First-principles data

trigonal AlPdAg2 (P3m1, trigonal), pressure: 2.5 GPa
functional: LDA
electronic density of states near the Fermi level (within about 0.2 eV): 0.324 states/eV per atom

VPdGe (P4/nmm)
functional: LDA
electronic density of states near the Fermi level (within about 0.2 eV): 0.982 states/eV per atom

SnGe7 (R3), +3.6% biaxial strain in the (0001) plane
functional: PBEsol
electronic density of states near the Fermi level (within about 0.2 eV): 0.346 states/eV per atom

VFeC (P3m1), at 8 GPa
functional: PBE
electronic density of states near the Fermi level (within about 0.2 eV): 0.982 states/eV per atom
average band velocity magnitude at E_F: 2.306 10⁵ m/s
spin polarization near E_F: 1.41 %
maximum local spin moment: 0.746 μB

monoclinic WTa2S6 (Cm, monoclinic), (001)-plane biaxial strain: -1%
functional: LDA
electronic density of states near the Fermi level (within about 0.2 eV): 0.542 states/eV per atom

orthorhombic NiPd3FeMn3 (Imm2, orthorhombic), -1.5% [100] uniaxial strain
functional: PBE
remark: not the ground state
electronic density of states near the Fermi level (within about 0.2 eV): 0.751 states/eV per atom
spin polarization near E_F: -63.27 %
maximum local spin moment: 3.703 μB

Cr3Te4 (C2/m), -2% biaxial strain in the (010) plane
functional: PBE
electronic density of states near the Fermi level (within about 0.2 eV): 0.370 states/eV per atom
spin polarization near E_F: 76.41 %
maximum local spin moment: 3.319 μB
strain-induced change in total energy: 5.504 meV/atom
average in-plane normal stress (+ tensile, − compressive): -1.799 GPa
measured: unstrained Cr3Te4 (monoclinic, C2/m): ordered moment 2.68 μB (single crystal, for Cr, 3 K, field-dependent magnetization M(H))

HfZrTiN3 (Imm2), +1.6% biaxial strain in the (001) plane
functional: PBE
electronic density of states near the Fermi level (within about 0.2 eV): 0.408 states/eV per atom
strain-induced change in total energy: 8.644 meV/atom
average in-plane normal stress (+ tensile, − compressive): 7.754 GPa

Ca2N (R-3m), at 1.5 GPa
functional: LDA
electronic density of states near the Fermi level (within about 0.2 eV): 0.316 states/eV per atom
average band velocity magnitude at E_F: 4.392 10⁵ m/s

SrGeCO (P3m1)
functional: r²SCAN
electronic density of states near the Fermi level (within about 0.2 eV): 0.934 states/eV per atom
average band velocity magnitude at E_F: 2.022 10⁵ m/s

face-centered cubic Nb
functional: rSCAN
electronic density of states near the Fermi level (within about 0.2 eV): 1.387 states/eV per atom
average band velocity magnitude at E_F: 5.187 10⁵ m/s

tetragonal HfBaSb2 (I4/mmm, tetragonal)
functional: LDA
electronic density of states near the Fermi level (within about 0.2 eV): 0.855 states/eV per atom

Ag3In (I4/mmm), at 6 GPa
functional: PBEsol
electronic density of states near the Fermi level (within about 0.2 eV): 0.280 states/eV per atom
average band velocity magnitude at E_F: 12.84 10⁵ m/s

cubic Ni6PtMn (Fm-3m, cubic)
functional: PBE
electronic density of states near the Fermi level (within about 0.2 eV): 1.138 states/eV per atom
maximum local spin moment: 3.394 μB

trigonal WNbSSe3 (P3m1, trigonal)
functional: PBE
electronic density of states near the Fermi level (within about 0.2 eV): 0.451 states/eV per atom

trigonal PdTeSe (P3m1, trigonal), (0001)-plane biaxial strain: +3%
functional: rSCAN
electronic density of states near the Fermi level (within about 0.2 eV): 0.429 states/eV per atom

HfTiN (Pmn21), +1.6% uniaxial strain along [010]
functional: rSCAN
electronic density of states near the Fermi level (within about 0.2 eV): 0.435 states/eV per atom

tetragonal ordered Cu2Sb0.5As0.5 (P4mm, tetragonal), (001)-plane biaxial strain: +2.25%
functional: PBE
electronic density of states near the Fermi level (within about 0.2 eV): 0.343 states/eV per atom
strain-induced change in total energy: 4.971 meV/atom

NaCrN2 (I-42d), +1.6% biaxial strain in the (001) plane, other dimensions held
functional: AM05
electronic density of states near the Fermi level (within about 0.2 eV): 0.502 states/eV per atom
spin polarization near E_F: 12.46 %
maximum local spin moment: 0.800 μB

monoclinic ordered NiGe0.5Si0.5 (P2_1/m, monoclinic), pressure: 5 GPa
functional: PBE
electronic density of states near the Fermi level (within about 0.2 eV): 0.275 states/eV per atom

trigonal VTaC (P3m1, trigonal)
functional: PBE
electronic density of states near the Fermi level (within about 0.2 eV): 0.385 states/eV per atom
average band velocity magnitude at E_F: 2.576 10⁵ m/s

orthorhombic SnPbTe2 (Pmma, orthorhombic)
functional: WC
remark: doubtful
electronic density of states near the Fermi level (within about 0.2 eV): 0.100 states/eV per atom

MnPtNi2 (Pmm2), -2% biaxial strain in the (001) plane
functional: LDA
electronic density of states near the Fermi level (within about 0.2 eV): 1.307 states/eV per atom
average band velocity magnitude at E_F: 2.123 10⁵ m/s
spin polarization near E_F: 11.63 %
maximum local spin moment: 3.144 μB

cubic Ga2PtLi (Fm-3m, cubic)
functional: PBEsol
electronic density of states near the Fermi level (within about 0.2 eV): 0.225 states/eV per atom
average band velocity magnitude at E_F: 10.74 10⁵ m/s